crystal	space group	case	method	result	experiment
MoZr₂Si₆ (001) surface	C222	13.4 Å thick film	PBEsol	surface formation energy 1.83 J m-2	-
rhombohedral KO₃I	-	-	PBEsol	V/N 17.0 Å^3/atom	KO3I (P1): volume 17.78 Å³/atom (diffraction)